compound	space group	experimental value	functional	result
tetragonal LaPt4Si2	P42/mnm, No. 136	-	r2SCAN	magnetic moment per atom 0.00 Bohr magnetons per atom
cubic CsKO	F-43m, No. 216	-	r2SCAN+rVV10	mean atomic volume 25.4 Å³/atom
tetragonal La2Mn2AlGe3	I-4m2, No. 119	-	r2SCAN	theoretical density 6.19 g/cm^3; formation energy ΔE_cp relative to the most competing phases 23 meV atom⁻¹; cohesive energy E_c 4.38 eV per atom; density of states at the Fermi energy 0.30 per eV per atom
YPaO4	I41/amd	-	r2SCAN	magnetic moment per atom 0.00 Bohr magnetons per atom
BeB4	Pnnm	-	PBE	G 141 GPa; elastic modulus 345 GPa
cubic LiMnCuGe	F-43m, No. 216	-	r2SCAN	mean atomic volume 13.4 Å³/atom
NaSr2GdTe4	I4/mmm	-	r2SCAN+rVV10	magnetic moment per atom 0.00 Bohr magnetons per atom
Cs2HgI4	P21/m	Cs2HgI4 (P21): volume = 50.80 Å³/atom (diffraction)	r2SCAN	mean atomic volume 50.5 Å³/atom